{"formula": "Ag1 Ni1 Pd1 Sn2", "sg": "P3m1, trigonal", "xc": "RPA@r2SCAN", "formation energy [eV per atom]": -0.24}
{"formula": "LaSc3S4", "sg": "Pm-3m", "case": "+0.75% biaxial strain in the (001) plane", "xc": "MACE-MPA-0 (machine-learned potential)", "strain energy [meV per atom]": 1.483, "direction-averaged in-plane stress σip (positive for tension) [GPa]": 1.533}
{"formula": "Ag1 Li1 Mo1 O4", "sg": "I-4, tetragonal", "xc": "DFT-LDA", "formation energy [eV per atom]": -1.86}
{"formula": "Au2 Cu1 Sc2 Zn1", "sg": "I4/mmm, tetragonal", "xc": "PET-MAD-S 1.6 (machine-learned potential)", "V/N [Å^3/atom]": 17.2}
{"formula": "Ti2MoAlC2", "sg": "P63mc", "xc": "r2SCAN+SOC", "D(E) averaged from about 0.4 eV below to about 0.4 eV above EF [states/eV per atom]": 0.339}
{"formula": "Hg1 Mg1 Se4 Zn2", "sg": "P-4m2, tetragonal", "case": "biaxially strained by -3% in the (001) plane", "xc": "r2SCAN+SOC", "V/N [Å^3/atom]": 24.5}
{"formula": "Pb2AlTaO6", "sg": "P4/mmm", "xc": "HLE17", "direction-averaged hole mass mh (harmonic mean) [m_e]": 0.630}
{"formula": "H1 Sb1 Sr1 Zn1", "sg": "P3m1, trigonal", "xc": "HLE17", "direction-averaged hole mass mh (harmonic mean) [m_e]": 0.199}
{"formula": "γ-InSe", "xc": "PBEsol on HSE06 bands+SOC", "electron mobility (directional average, 300 K) [cm2/V·s]": 1036, "basal-plane electron mobility at 300 K [cm2/V·s]": 870.9, "c-axis electron mobility at 300 K [cm2/V·s]": 1365, "μn (∥ strain plane, avg., 300 K) [cm2/V·s]": 870.9, "electron mobility μe normal to the strain plane at 300 K [cm2/V·s]": 1365, "300 K hole mobility μp, avg. over crystal directions [cm2/V·s]": 126.5, "expt.": "electron mobility = 1390 cm²/(V s) (3.2e+14 carriers per cm³, in the basal plane, 295 K, Hall mobility, Hall effect); InSe (phase not stated): hole mobility = 5 cm²/(V s)"}
{"formula": "TlAlPAs", "sg": "R3m", "xc": "SG4", "remark": "doubtful: the gap is so narrow that the bands may be inverted", "direction-averaged hole mass mh (harmonic mean) [m_e]": 0.058}
{"formula": "Al1 C4 Hf2 Zr1", "sg": "Pmmm, orthorhombic", "xc": "DFT-LDA", "D(E) averaged from about 0.2 eV below to about 0.2 eV above EF [states/eV per atom]": 0.386}
{"formula": "Ni3 Pd1", "sg": "I4/mmm, tetragonal", "xc": "HSE", "formation energy [eV per atom]": -0.14}
{"formula": "Al1 Cu3 Y2", "sg": "Cm, monoclinic", "xc": "r²SCAN", "room-temperature resistivity [μΩ-cm]": 53.9}
{"formula": "Be1 Cs1 Sb1", "sg": "P-6m2, hexagonal", "xc": "GGA-PBEsol", "formation energy [eV per atom]": -0.21}
{"formula": "Be1 Mg1 Te3 Zn1", "sg": "P3m1, trigonal", "xc": "GGA-PBEsol", "V/N [Å^3/atom]": 27.6}
{"formula": "TiRuIrSn", "sg": "I-4m2", "xc": "OFR2", "V/N [Å^3/atom]": 15.4}
{"formula": "Cu1 Mo1 Nb1 Ti1", "sg": "F-43m, cubic", "case": "under biaxial strain of +1% in the (001) plane, other dimensions fixed", "xc": "optB88-vdW", "calculated band gap Eg [eV]": 0.00}
{"formula": "Al2 Se3", "sg": "R-3c, rhombohedral", "xc": "PET-OMat-S (machine-learned potential)", "lowest ω_opt(Γ) (< 0 if imaginary) [cm-1]": 105.1}
{"formula": "Se4 Sn3 Te2", "sg": "P-3m1, trigonal", "case": "-0.8% strain applied along the [11-20] axis", "xc": "rVV10", "remark": "without LO-TO splitting", "highest Γ-point phonon frequency [cm-1]": 208}
{"formula": "Ba1 Ga2 Ge2", "sg": "I4/mmm, tetragonal", "xc": "DFT-LDA", "D(E) averaged from about 0.2 eV below to about 0.2 eV above EF [states/eV per atom]": 0.367}
{"formula": "ordered ZrSe1.75S0.25", "sg": "Cm, monoclinic", "xc": "r2SCAN+D3(BJ)", "formation energy [eV per atom]": -1.61}
{"formula": "F4 Sb1 Tl1", "sg": "C2, monoclinic", "case": "lattice fixed to that of TlAsF4", "xc": "r²SCAN", "remark": "without LO-TO splitting", "highest Γ-point phonon frequency [cm-1]": 512}
{"formula": "AuCuGa2Te4", "sg": "I-42m", "xc": "PET-MAD-S 1.6+D3(BJ) (machine-learned potential)", "formation energy [eV per atom]": -0.28}
{"formula": "Ag1 Ga2 Sn1 Sr1", "sg": "Imm2, orthorhombic", "xc": "SevenNet-l3i5 (machine-learned potential)", "shear modulus (VRH average) [GPa]": 11.24, "polycrystalline Young's modulus (Hill) [GPa]": 31.28, "Poisson's ratio (Voigt–Reuss–Hill average)": 0.391, "longitudinal wave velocity of the polycrystalline aggregate [km s⁻¹]": 3.162, "transverse wave speed cT in a polycrystalline solid [km s⁻¹]": 1.337, "θD^el [K]": 156.1}
{"formula": "C1 Ge5", "sg": "P2_1, monoclinic", "case": "+4.5% strain applied along the [010] axis", "xc": "HSE", "V/N [Å^3/atom]": 17.4}
{"formula": "As1 In1 O4", "sg": "Cmcm, orthorhombic", "xc": "GGA-PBEsol", "B0 [GPa]": 77}
{"formula": "Br1 I1 O1 Sr2", "sg": "Ima2, orthorhombic", "xc": "r²SCAN", "formation energy [eV per atom]": -2.62}
{"formula": "SrSnSe2", "sg": "R-3m", "xc": "PET-OMat-S (machine-learned potential)", "elastic stiffness c44 [GPa]": 36.22, "Poisson's ratio (Voigt–Reuss–Hill average)": 0.256, "longitudinal wave velocity of the polycrystalline aggregate [km s⁻¹]": 3.931, "transverse wave speed cT in a polycrystalline solid [km s⁻¹]": 2.250, "θD^el [K]": 239.4}
{"formula": "C4 Si3 Zr1", "sg": "R3m, rhombohedral", "xc": "mBEEF", "electron effective mass [m_e]": 0.60}
{"formula": "ordered Ga0.8Al0.2P", "sg": "Imm2, orthorhombic", "case": "lattice fixed to that of Ga4AlAs5", "xc": "r2SCAN+D3(BJ)", "calculated band gap Eg [eV]": 1.73}
{"formula": "Sr2SI2", "sg": "P-3m1", "xc": "rVV10", "remark": "without LO-TO splitting", "highest Γ-point phonon frequency [cm-1]": 213}
{"formula": "MgHfPtZn", "sg": "F-43m", "xc": "MACE-MPA-0 (machine-learned potential)", "lowest ω_opt(Γ) (< 0 if imaginary) [cm-1]": 88.30}